DFT results

TaNb$_{3}$P$_{4}$ (C2), under uniaxial strain of +0.75% in the [100] direction
functional: WC
mean atomic volume: 15.7 Å3/atom

MoSeTe (P3m1)
functional: optB88-vdW
mean atomic volume: 23.9 Å3/atom

GeSi$_{15}$ (Amm2), ε$_{biax}$ = +0.5% in the (010) plane
functional: DFT (r2SCAN)
mean atomic volume: 20.4 Å3/atom

wurtzite GaAs (P63mc)
functional: DFT (PBE)
mean atomic volume: 24.2 Å3/atom
measured: GaAs (F-43m): volume 22.59 Å³/atom (diffraction)

SnGe6Pb (P3m1)
functional: DFT (r2SCAN)
mean atomic volume: 26.3 Å3/atom

LuHfNbAl (Pmm2)
functional: DFT (PBE)
mean atomic volume: 21.0 Å3/atom

pyrochlore In$_{2}$Ge$_{2}$O$_{7}$, under an applied pressure of 6 GPa
functional: DFT (PBEsol)
mean atomic volume: 10.3 Å3/atom
measured: In2Ge2O7 (C2/m) at ambient pressure: volume 12.54 Å³/atom (diffraction)

Cd$_{4}$S$_{2}$SeTe (R3m), ε$_{biax}$ = -1% in the (0001) plane
functional: DFT (PBEsol)
mean atomic volume: 27.5 Å3/atom

Ir$_{2}$PtPdSi$_{4}$ (Pm)
functional: DFT (r2SCAN)
mean atomic volume: 14.6 Å3/atom

CdZnSSe (P3m1)
functional: DFT (r2SCAN)
mean atomic volume: 23.9 Å3/atom

PbSe (P63/mmc)
functional: DFT (PBEsol)
mean atomic volume: 34.9 Å3/atom
measured: PbSe (Fm-3m): volume 28.45 Å³/atom (120 K, diffraction)

rhombohedral BaTiO3 (R3m), at 4 GPa
functional: revPBE
mean atomic volume: 13.3 Å3/atom
measured: BaTiO3 (R3m) at ambient pressure: volume 12.84 Å³/atom (diffraction)